{"formula": "AlVLa₂O₆", "sg": "P4/mmm, #123", "xc": "PBEsol", "DOS near E_F (about ±0.2 eV) [states/eV per atom]": 0.213, "electron spin polarization in an energy window around E_F [%]": 70.79}
{"formula": "InGa2P2As", "sg": "P3m1", "case": "at 4 GPa", "xc": "PET-MAD-S 1.6 (machine-learned potential)", "lowest q = 0 optical phonon frequency ν_opt (minus sign if imaginary) [cm-1]": 44.91}
{"formula": "CSi₃O₈", "sg": "Cmmm, #65", "xc": "GW (G₀W₀@PBE)", "calculated energy gap [eV]": 4.15}
{"formula": "KO₃Br", "sg": "R3m, #160", "case": "+4.5% shear strain between [0001] and [11-20]", "xc": "r2SCAN", "electron band mass [mₑ]": 0.73}
{"formula": "RuBiLaScO₆", "sg": "R3, #146", "xc": "PBEsol", "DOS near E_F (about ±0.2 eV) [states/eV per atom]": 0.419, "electron spin polarization in an energy window around E_F [%]": -95.71, "maximum atom-resolved spin moment [μB]": 0.745}
{"formula": "ZnMgO₂", "sg": "P4mm, #99", "xc": "GW (G₀W₀@PBE)", "calculated direct band gap [eV]": 4.712, "measured": "ZnMgO2 (alloy, P63mc): band gap 4.5 eV (film)"}
{"formula": "Ga3BAs4", "sg": "R3m", "case": "on the lattice of In3BAs4", "xc": "PBE+D3", "remark": "doubtful", "DOS near E_F (about ±0.2 eV) [states/eV per atom]": 0.025}
{"formula": "Sn₂Si₃C₄Ge", "sg": "R3m, #160", "case": "at 1.5 GPa", "xc": "rev-vdW-DF2", "volumetric strain [%]": -1.655}